| crystal | space group | case | experiment | method | remark | result |
|---|---|---|---|---|---|---|
| MgZr(11-20) | R-3m | 10.6 Å thick film | - | DFT-LDA | - | electronic DOS in a window of about ±0.2 eV centered on the Fermi energy 1.004 states/eV per atom |
| Zn2AsBr(11-20) | R3m | 4.1 Å thick film | - | DFT-LDA | - | average nearest-neighbor distance 2.336 Å; z_max − z_min of the slab's atomic positions 2.990 Å; closest atom–atom distance 2.301 Å |
| TlInTe5 | I-4 | - | - | HSEsol | - | computed largest energy gap near the Fermi level 0.752 eV; computed ε(lowest unoccupied) − ε(highest occupied) 0.752 eV |
| Sb3GaSe4Te2 | Cm | two-dimensional structure, 1 layer thick | - | r2SCAN+D3(BJ) | - | cleavage energy 0.32 J/m2 |
| Bi3TeSe2 | P3m1 | neutral vacancy on the Bi sublattice (site 6 of 6), calculated in a cell of 36 atoms | - | r2SCAN+D4 | - | cell spin magnetic moment 0.987 μ_B; largest local spin magnetic moment μ_spin 0.083 μ_B |
| 2H-MoS2 | - | Mo-site Sc, 1 of 8 replaced | - | GGA-PBEsol | doubtful | cell spin magnetic moment 0.234 μ_B; largest local spin magnetic moment μ_spin 0.052 μ_B |
| MgCuO3(0001) | R-3 | 13.7 Å thick film | - | GGA-PBE | - | net magnetization 0.20 μ_B/atom |
| Sc2O3(100) | C2/m | 16.9 Å thick film | bulk Sc2O3 (Ia-3): band gap = 5.7 eV | HSE | - | computed bandgap 5.53 eV |
| AlGaP2 | P3m1 | neutral vacancy on the Ga sublattice (site 2 of 2), pure-element reservoirs, 32-atom supercell | - | GGA-PBE | doubtful | E_f 4.14 eV |
| tetragonal PtO(101) | - | 10.7 Å thick film | - | r²SCAN | - | surface energy γ 1.11 J/m2 |
| Ru3Ir(100) | Imm2 | 5.4 Å thick film | - | PET-OMAD-S (machine-learned potential) | - | surface energy γ 3.67 J/m2 |
| RuNiGe2 | Pmn2_1 | - | - | GGA-PBE | - | volume 14.7 Å3/atom |
| PAsO4 | Pnma | two-dimensional structure, thickness of 2 layers | - | HSE06@PBE | - | conduction band minimum below the vacuum level 3.96 eV |
| CaIn2P2(11-20) | P6_3/mmc | 8.0 Å thick film | - | PW91 | doubtful: it includes the strain energy of another functional's geometry | surface energy γ 0.77 J/m2 |
| Al2Ga2SbAs3 | Cmm2 | - | - | SCAN | - | electron effective mass 0.08 m₀ |
| SiGe | P1 | neutral Si on the Ge site (site 1 of 5), 30-atom cell, Si-rich growth conditions | - | SevenNet-l3i5 (machine-learned potential) | - | E_f 0.04 eV |
| TiSi(010) | Cmmm | 10.5 Å thick film | - | GGA-PBE | - | surface energy γ 1.16 J/m2 |
| ferrite (Fe) | - | (001) slab, 12.7 Å thick film | work function = 4.67 eV ((001) face) | GGA-PBEsol | - | workfunction 3.96 eV |
| BaSiN2(001) | Cmce | 7.6 Å thick film | bulk BaSiN2 (Cmce): optical gap = 4.1 eV (roughly, at an unstated temperature) | GGA-PBE | - | computed min. direct gap 1.736 eV |
| InSc2N3(001) | Immm | 9.6 Å thick film | - | optB88-vdW | - | ionization potential (IP) 4.06 eV |
| Sr2FeH6 | Fm-3m | neutral vacancy on the H sublattice, calculated in a cell of 36 atoms | - | r²SCAN | - | mean radial displacement of the defect's first coordination shell (positive outward) 0.031 Å; greatest distance moved by any host atom 0.057 Å |
| Hf4ZrN5 | Cm | - | - | GGA-PBEsol | - | electronic DOS in a window of about ±0.4 eV centered on the Fermi energy 0.330 states/eV per atom |
| InGaPAs | P3m1 | In-site Cd (next to 3 As and 1 P), 1 of 8 replaced | - | MACE-MPA-0 (machine-learned potential) | - | substitution energy 0.34 eV |
| MnFeGaAs | P21 | (001) surface, 14.0 Å film | - | DFT-LDA | - | net magnetization 0.91 μ_B/atom |
| HfNbO4 | P2_1/c | - | - | MACE-MPA-0 (machine-learned potential) | - | E_form -3.10 eV/atom |
| C49 HfSi2(001) | - | 9.1 Å thick film | HfSi2 (Cmcm): work function = 4.51 eV (298 K) | GGA-PBEsol | - | workfunction 4.38 eV |
| Ti2SiGe | C2/m | - | - | GGA-PBEsol | without LO-TO splitting | maximum zone-center phonon frequency (no LO-TO splitting) 375 cm⁻¹ |
| ferroelectric orthorhombic HfO2 | - | neutral vacancy on the Hf sublattice, calculated in a cell of 24 atoms | - | GGA-PBEsol | doubtful: the moment doesn't fit the electron count, so bands are partly filled on this k-mesh | cell spin magnetic moment 1.693 μ_B; largest local spin magnetic moment μ_spin 0.476 μ_B |
| SrMg2FeH8 | P-3m1 | - | a = 4.517, c = 6.581 Å (powder X-ray diffraction) | GGA-PBE | - | lattice parameter a 4.493 Å; lattice constant c 6.581 Å; density 2.889 g/cc; average nearest-neighbor distance 1.776 Å; closest atom–atom distance 1.570 Å |
| TiVSi4 | F222 | - | - | PET-MAD-S 1.6 (machine-learned potential) | - | volume 13.1 Å3/atom |
| TaW2(001) | Fmmm | 20.2 Å thick film | - | r²SCAN | doubtful: it includes the strain energy of another functional's geometry | surface energy γ 3.49 J/m2 |
| Si2CGe(11-20) | P3m1 | 5.1 Å thick film | - | GGA-PBE | - | electronic DOS in a window of about ±0.2 eV centered on the Fermi energy 0.465 states/eV per atom |